When a substitutional gold impurity at the nickel site in Ni2Zr2Ge3 in No. 11 (substituted fraction x = 1/8) is calculated with PBEsol, the density of states within about 0.4 eV of the Fermi level is 0.487 states/eV per atom.
We ran HSE06 on the (11-20) surface plane of HfZrCu6 in No. 148 (3.7 Å thick film) and found that its density of states within about 0.2 eV of the Fermi level is 0.675 states/eV per atom.
When CaPt2Zn in No. 12 is calculated with HSE06, the density of states within about 0.4 eV of the Fermi level is 0.278 states/eV per atom.
When the (10-10) surface plane of Sc3Sb2S in No. 164 (13.6 Å thick film) is calculated with r²SCAN+SOC, the density of states within about 0.2 eV of the Fermi level is 0.422 states/eV per atom.
We ran r2SCAN on a substitutional zinc impurity at the tantalum site in Ta3Sn in No. 223 (substituted fraction x = 1/24) and found that its lattice constant a is 5.287 Å, its mean distance from the doped site to its 14 nearest neighbours is 3.098 Å and its change in volume per atom is -0.330 %.
We ran r²SCAN+SOC on the (100) surface plane of MgHfZn in No. 129 (9.6 Å thick film) and found that its work function is 3.54 eV.
When a substitutional gallium impurity at the cobalt site in Heusler MnCo2Sn (dopant: Ga, 25%) is calculated with PBEsol, the lattice constant a is 6.041 Å, the mean distance from the doped site to its 8 nearest neighbours is 2.657 Å and the change in volume per atom is 7.273 %.
We ran SOGGA11-X on CsRbCa2Bi2 in No. 99 and found that its calculated widest gap near the Fermi level is 2.855 eV and its calculated gap between filled and empty levels is 2.855 eV.
When the (11-20) surface plane of SrAu6Si in No. 166 (10.1 Å thick film) is calculated with BEEF-vdW, the density of states within about 0.2 eV of the Fermi level is 0.302 states/eV per atom.
We ran r²SCAN+rVV10 on a neutral silicon vacancy defect in LaFe2Si in No. 160 (32-atom host supercell) and found that its density of states within about 0.4 eV of the Fermi level is 0.722 states/eV per atom, its spin polarisation near the Fermi level is -26.89 % and its largest spin moment on one atom is 2.528 μB.
We ran HSE06 on a substitutional palladium impurity at the platinum site in Ca2PtAu in No. 38 (substituted fraction x = 1/6) and found that its substitution energy is 0.28 eV.
When a substitutional phosphorus impurity at the selenium site (site 4 of 8) in a sheet of Hf3Zr2S2Se8 (dopant: P, 12.5%) is calculated with revTPSS, the work function is 5.97 eV.
We ran HSEsol on the (100) surface plane of SrPdAuSn2 in No. 129 (4.7 Å thick film) (remark: doubtful: it includes the strain energy of another functional's geometry) and found that its surface energy is 0.84 J/m2.
We ran r²SCAN+rVV10 on the (11-20) surface plane of lead metastannate in No. 148 (5.5 Å thick film) and found that its electron affinity is 3.52 eV.
We ran PBEsol on the (100) surface of SrMgZnGa2 in I-4m2 (6.5 Å film) and found that its work function is 3.59 eV.
When the (11-20) surface plane of Ta4Al2CN in No. 164 (6.0 Å thick film) is calculated with HISS (remark: doubtful: it includes the strain energy of another functional's geometry), the surface energy is 2.83 J/m2.
We ran LDA on TaCl3Br in C2/m (remark: doubtful: it relaxed to a cell whose proportions differ from the given one's by over 8%) and found that its formation energy is -1.73 eV/atom.
We ran r2SCAN on a neutral S vacancy in Y4Se3S in Pm-3m (32-atom cell) and found that its mean outward shift of the defect site's first shell of neighbours is 0.092 Å and its largest shift of a host atom is 0.092 Å.
When Sr3Cr2O8 in No. 5 is calculated with HSE06, the net magnetic moment is 0.15 μB/atom. Experimentally, Sr3Cr2O8 (monoclinic, orbitally ordered, C2/c) has a saturation moment per atom of 0.1515 μB (single crystal, in a saturating field, 1.5 K, pulsed high-field magnetisation).
We ran r²SCAN+D3(BJ) on a freestanding sheet of TiSn2S6 in No. 148 (2 monolayers) (remark: doubtful: the cells may differ in a second way, such as a distortion that only some of them made, so their differences needn't come from the stated change) and found that its cleavage energy is 0.30 J/m2.
When Ca2Ni2Zn in No. 71 is calculated with rev-vdW-DF2, the density of states within about 0.4 eV of the Fermi level is 0.541 states/eV per atom.
We ran rVV10 on a neutral Mn-on-S antisite in MnS2O6F2 in P-3 (33-atom cell, from the pure elements) and found that its formation energy is -0.63 eV.
We ran HSE06 on the (11-20) surface of BaLa2Pt in R-3m (10.6 Å film) and found that its calculated band gap is 0.00 eV.
We ran LDA on Cd4SeSTe2 in No. 6 (remark: doubtful: it includes the strain energy of another functional's geometry) and found that its energy of mixing from Cd2SeTe and Cd2STe in the R3m structure is 0.171 meV/atom.
We ran r2SCAN on Nb2W5Mo5 in C2/m and found that its density of states within about 0.4 eV of the Fermi level is 0.450 states/eV per atom.
When a substitutional arsenic impurity at the tin site in NiAs-type PtSn in No. 194 (substituted fraction x = 1/24) is calculated with LDA (remark: doubtful: it includes the strain energy of another functional's geometry), the substitution energy is 0.93 eV.
We ran rMS-RPBEl on the (100) surface plane of NaLiTe in No. 129 (6.7 Å thick film) (remark: doubtful: it includes the strain energy of another functional's geometry) and found that its surface energy is 0.36 J/m2.
When Pt substituting for Ir in MgIrZn2 in I4/mmm (1 in 9) is calculated with r2SCAN, the substitution energy is -0.91 eV.
When a neutral Te-on-Mn antisite (next to 6 Te and 1 Ti) in Mn2TiCrTe6 in R3 (30-atom cell, from the pure elements) is calculated with PET-OMat-S (machine-learned potential), the formation energy is 1.52 eV.
When the (001) surface plane of Y2Pt6Al in No. 12 (18.0 Å thick film) is calculated with r2SCAN, the surface energy is 0.93 J/m2.
When the (11-20) surface plane of Hf6CN2 in No. 162 (11.1 Å thick film) is calculated with HISS, the calculated band gap is 0.00 eV.
We ran PBEsol on NaLiMnIBr3 in No. 1 and found that its volume is 32.4 Å³/atom.